DFT results

Formula  Symmetry  System  Method  Remark  Result  expt.
Y2ZnSn  P21/m  (010) surface, 8.4 Å film  BEEF-vdW  -  E_vac − EF 3.46 eV  -
rutile vanadium dioxide  P4₂/mnm, no. 136  (101) face, 4.8 Å film  PBEsol+SOC  -  DOS near EF (about ±0.2 eV) 0.239 states/eV per atom; maximum atom-resolved spin moment 1.030 μB; maximum absolute site-resolved orbital moment m_orb 0.023 μB  -
germanium disulfide (GeS₂)  P4₂/nmc, no. 137  silicon atom occupying a germanium lattice site (Si_Ge), 1 in 8  GW (G0W0 from PBEsol)  -  calculated widest DOS gap near the Fermi level EF 2.509 eV; calculated occupied-unoccupied gap 2.509 eV  undoped GeS2 (amorphous): optical gap = 3.07 eV
CePtSi  I4₁md, no. 109  (100) face, 6.1 Å film  DFT-HSE06  -  calculated Eg 0.00 eV  bulk CePtSi (I41md): band gap = 0 eV (a metal, no gap)
potassium hexachloroniobate(IV) (K₂NbCl₆)  P3̄m1, no. 164  -  DFT-PBEsol  -  DOS near EF (about ±0.2 eV) 0.989 states/eV per atom  -
CdHg₂SeTe₂  Cmc2₁, no. 36  (100) face, 13.5 Å film  DFT (LDA)  -  electron affinity (EA) 4.73 eV  -
orthorhombic ZnSiN2  Pna21  As substituting for N (site 2 of 2), 1 in 16  DFT-PBEsol  -  calculated widest DOS gap near the Fermi level EF 2.139 eV; calculated occupied-unoccupied gap 2.139 eV  -
La₆CSb₂  -  (111) slab, about 12 Å thick (on the ordered crystal's own axes), with Y for the outermost La  HSE12s  -  DOS near EF (about ±0.2 eV) 0.810 states/eV per atom  -
Pd₃Cu₂Au₃  Amm2, no. 38  -  DFT-r2SCAN  doubtful  E_mix (ref. Pd₃Cu₅ and Pd₃Au₅, both Cmmm) -7.141 meV atom⁻¹  -
Hf₄CN₃  P4/mmm, no. 123  (110) face, 11.3 Å film  MS0  doubtful: it includes the strain energy of another functional's geometry  surface energy 1.60 J m⁻²  -
CaSc2Zr3N6  P-1  Bi substituting for Zr (site 2 of 2), 1 in 9  r2SCAN+D3(BJ)-ATM  -  DOS near EF (about ±0.4 eV) 0.187 states/eV per atom  -
Cd₂Zn₃S₄Se  Imm2, no. 44  (100) face, 7.9 Å film  DFT (LDA)  doubtful: it includes the strain energy of another functional's geometry  surface energy 0.54 J m⁻²  -
TiIr2In  P4/mmm  neutral Ti-on-Ir antisite, 32-atom cell, from the pure elements  DFT-HSE06  doubtful: it includes the strain energy of another functional's geometry  E_form 1.36 eV  -
Nb₃Si₂  P4/mbm, no. 127  lithium atom occupying a silicon lattice site (Li_Si), 4.17% Li  r2SCAN+SOC  -  DOS near EF (about ±0.4 eV) 0.482 states/eV per atom  -
Ag₂CdSiS₃Te  Cm, no. 8  (010) face, 3.9 Å film  DFT-HSE06  -  average nearest-neighbor distance ⟨dNN⟩ 2.350 Å; film thickness t from the outermost nuclear positions 3.456 Å; minimum atomic pair distance r_min 2.154 Å  -
B₄PAsSb₂  R3m, no. 160  (112̄0) face, 5.2 Å film  vdW-DF2  doubtful: it includes the strain energy of another functional's geometry  surface energy 0.95 J m⁻²  -
MgHgZn2S4  I-42m  In substituting for Hg, 1 in 4  DFT-HSE06  doubtful: it includes the strain energy of another functional's geometry  ΔE_sub 0.52 eV  -
Cu2ZnGeTe4  I-42m  V substituting for Zn, 1 in 5  DFT (LDA)  -  calculated occupied-unoccupied gap 0.000 eV  -
CoCu₃Al₅  C2, no. 5  lead atom occupying an aluminum lattice site (Pb_Al) (next to 4 Cu), 1 in 20  DFT-PBEsol  -  DOS near EF (about ±0.4 eV) 0.571 states/eV per atom; near-EF spin polarization -32.01 %; maximum atom-resolved spin moment 0.984 μB  -
Sr₂CaMg₃  -  (110) slab, about 9 Å thick (on the ordered crystal's own axes)  DFT-PBEsol  -  E_vac − EF 2.98 eV  -
ZrMnPt₂  -  (100) slab, about 8 Å thick  DFT-HSE06  -  DOS near EF (about ±0.2 eV) 0.435 states/eV per atom; near-EF spin polarization 17.29 %; maximum atom-resolved spin moment 4.508 μB  -
CoCl3  C2/m  Ir substituting for Co, 1 in 8  DFT-PBEsol  -  calculated widest DOS gap near the Fermi level EF 0.800 eV; calculated occupied-unoccupied gap 0.800 eV  -
potassium hexafluorozirconate (K₂ZrF₆)  C2/c, no. 15  bromine atom occupying a fluorine lattice site (Br_F) (5-fold site), 1 in 24  DFT-HSE06  -  lattice constant a 6.716 Å; unit cell dimension b 11.87 Å; length of lattice vector c 7.072 Å; average distance from the dopant atom to the nearest neighboring atom 2.743 Å; ΔV/V (per-atom volumes) 5.767 %  -
InGa₅P₄As₂  C222, no. 21  neutral gallium vacancy (V_Ga) (site 2 of 3), 24-atom cell, from the pure elements  r2SCAN+D3(BJ)  -  E_form 4.17 eV  -
MgTiAu₄  Cmmm, no. 65  (010) face, 17.2 Å film  DFT-r2SCAN  -  E_vac − EF 4.90 eV  -
LaO₂  C2/m, no. 12  (010) face, 10.2 Å film  DFT-HSE06  -  electron affinity (EA) 0.78 eV  -
RhPt5  Cmmm  (100) surface, 9.7 Å film  DFT-r2SCAN  -  E_vac − EF 5.64 eV  -
YInO3  P63cm  -  DFT-PBEsol  -  calculated widest DOS gap near the Fermi level EF 2.122 eV; calculated occupied-unoccupied gap 2.122 eV  band gap = 3.8 eV (powder, diffuse reflectance edge)
Fe₃Co₅  P3m1, no. 156  gold atom occupying a cobalt lattice site (Au_Co) (site 1 of 5), 20% Au  DFT-r2SCAN  -  DOS near EF (about ±0.4 eV) 0.826 states/eV per atom; near-EF spin polarization -66.82 %; maximum atom-resolved spin moment 2.989 μB  -
La₂AgSi₃  P6̄m2, no. 187  (112̄0) face, 8.4 Å film  DFT-r2SCAN  -  surface energy 1.04 J m⁻²  -
MnFe6Al5  Cmmm  (010) surface, 6.0 Å film  SevenNet-l3i5 (machine-learned potential)  -  surface energy 1.76 J m⁻²  -
Ta₄GaC₃  P6₃/mmc, no. 194  nitrogen atom occupying a carbon lattice site (N_C) (site 1 of 2), 16.7% N  vdW-DF-C09  -  DOS near EF (about ±0.4 eV) 0.311 states/eV per atom  -